Crystal & Symmetry & System & Theory & Remark & Result & lab value \\
\hline
BaC2 & C2/m & on the lattice of CaC2 & PET-MAD-S 1.6+D3(BJ) (machine-learned potential) & doubtful: a control may not isolate what it is meant to, or may not be quite as described; without LO-TO splitting & highest optical phonon frequency at Γ 1966 cm^-1 & unstrained BaC2 (I4/mmm): highest zone-centre phonon 1832 cm⁻¹ (powder) \\
Sc$_{2}$Ni$_{2}$Sn & Immm & - & DFT (PBEsol) & - & cell volume per atom 16.7 Å^3/atom & Sc2Ni2Sn (P4/mbm): volume 17.00 Å³/atom (diffraction) \\
NaZnSeH & R$\bar{3}$m & -0.75% biaxial strain in the (11-20) plane & DFT (r2SCAN) & without LO-TO splitting & highest optical phonon frequency at Γ 1689 cm^-1 & - \\
L12 Ni3Ge & Pm-3m & -1.5% biaxial strain in the (111) plane & hybrid DFT (HSE06) & - & cell volume per atom 10.8 Å^3/atom & - \\
Al$_{2}$AsSb & P3m1 & - & DFT (PBEsol) & doubtful: the gap is so narrow that the bands may be inverted & m$_{h}$* (harmonic average over directions) 0.222 mₑ & - \\
Pd$_{3}$CuAg$_{2}$O$_{6}$ & P2/m & - & DFT-LDA & - & calculated band gap 0.00 eV & - \\
PdSn & P6$_{3}$/mmc & - & PET-OMat-S (machine-learned potential) & - & wavenumber of the lowest-lying optical phonon at the Brillouin zone centre (negative if imaginary) 104.0 cm^-1 & - \\
Sc$_{3}$CuO$_{6}$ & P$\bar{1}$ & +1.5% biaxial strain in the (010) plane & DFT-LDA & - & cell volume per atom 10.6 Å^3/atom & - \\
Pb$_{2}$HgSeTe$_{2}$ & Imm2 & - & PET-OMat-S (machine-learned potential) & - & heat of formation -0.28 eV/atom & - \\
Hg$_{3}$ZnSe$_{4}$ & I$\bar{4}$2m & - & r2SCAN+rVV10+SOC & - & cell volume per atom 26.9 Å^3/atom & - \\
CaZrF6 & Cmme & - & PET-MAD-S 1.6 (machine-learned potential) & - & cell volume per atom 12.8 Å^3/atom & - \\
CaGeAs$_{2}$O$_{8}$ & C2/m & - & G0W0+BSE & - & index of refraction at 589 nm (excitons included) 1.795 & - \\
RbGaSbH & P3m1 & - & DFT (r2SCAN) & - & heat of formation -0.42 eV/atom & - \\
HgGaCl$_{4}$ & P$\bar{1}$ & - & rVV10 & - & wavenumber of the lowest-lying optical phonon at the Brillouin zone centre (negative if imaginary) 26.37 cm^-1 & - \\
ZrVRu$_{2}$ & Fm$\bar{3}$m & - & DFT (PBEsol) & - & wavenumber of the lowest-lying optical phonon at the Brillouin zone centre (negative if imaginary) 128.1 cm^-1; electron-phonon coupling parameter 0.963; 300 K electron mean free path 1.698 nm & - \\
Pd$_{2}$Si$_{3}$ & P6$_{3}$/mmc & - & rev-vdW-DF2 & - & electronic density of states near the Fermi level (within about 0.2 eV) 0.297 states/eV per atom & - \\
Sr$_{2}$BiSbO$_{6}$ & R$\bar{3}$ & at 4 GPa & DFT (r2SCAN) & - & calculated band gap 2.85 eV & - \\
MgOCl & C2/m & - & MN15-L & doubtful & m$_{h}$* (harmonic average over directions) 1.582 mₑ & - \\
HfZr$_{3}$Ag$_{2}$ & P4mm & - & hybrid DFT (HSE06) & - & calculated band gap 0.00 eV & - \\
GaAlP$_{2}$ & I$\bar{4}$2d & - & DFT (r2SCAN) & without LO-TO splitting & highest optical phonon frequency at Γ 447 cm^-1 & - \\
NbNiSi & P4/nmm & - & DFT-LDA & - & electronic density of states near the Fermi level (within about 0.2 eV) 0.783 states/eV per atom & - \\
Zr$_{2}$Si$_{2}$TeSe & P4mm & - & LAK & doubtful: it includes the strain energy of another functional's geometry & heat of formation -0.91 eV/atom & - \\
VCrIr3Fe3 & P-6m2 & - & LAK & doubtful: the cells may be in different spin or electronic states, so their differences needn't come from the stated change & net magnetization 1.05 Bohr magnetons per atom & - \\
AgIn$_{2}$PSe$_{2}$ & I$\bar{4}$m2 & -0.5% biaxial strain in the (001) plane & CAM-B3LYP & - & calculated band gap 3.53 eV & - \\
Ba$_{2}$H$_{3}$Br & P$\bar{3}$m1 & - & DD-r2SCANH & - & calculated band gap 4.06 eV & - \\
HfV2PtS8 & C2/m & on the lattice of HfSn2PtS8 & DFT (r2SCAN) & - & net magnetization 0.17 Bohr magnetons per atom & - \\
TiZnBi & I4/mmm & +1.8% shear strain between [110] and [001] & DFT (PBEsol) & without LO-TO splitting & highest optical phonon frequency at Γ 262 cm^-1 & - \\
TiWAlC & P-3m1 & - & DFT (r2SCAN) & - & phonon resistivity ρ$_{ph}$ perpendicular to c at T = 300 K 14.27 μΩ·cm; phonon-induced electrical resistivity in the c direction at 300 K 209.7 μΩ·cm; electron-phonon coupling parameter 0.330; 300 K electron mean free path 9.361 nm & - \\
Hf$_{2}$ZrCu & P4/mmm & - & DFT-LDA & - & heat of formation -0.09 eV/atom & - \\
MgVO$_{3}$ & Cmcm & -3% uniaxial strain along [001] & hybrid DFT (HSE06) & - & cell volume per atom 13.6 Å^3/atom & unstrained MgVO3 (Cmmm): volume 13.88 Å³/atom (diffraction) \\
Cd2ScZn & F-43m & - & MS2 & - & heat of formation -0.23 eV/atom & - \\
RbO$_{4}$Cl & I$\bar{4}$2m & - & OFR2 & - & cell volume per atom 18.7 Å^3/atom & RbO4Cl (Pnma): volume 16.82 Å³/atom (diffraction) \\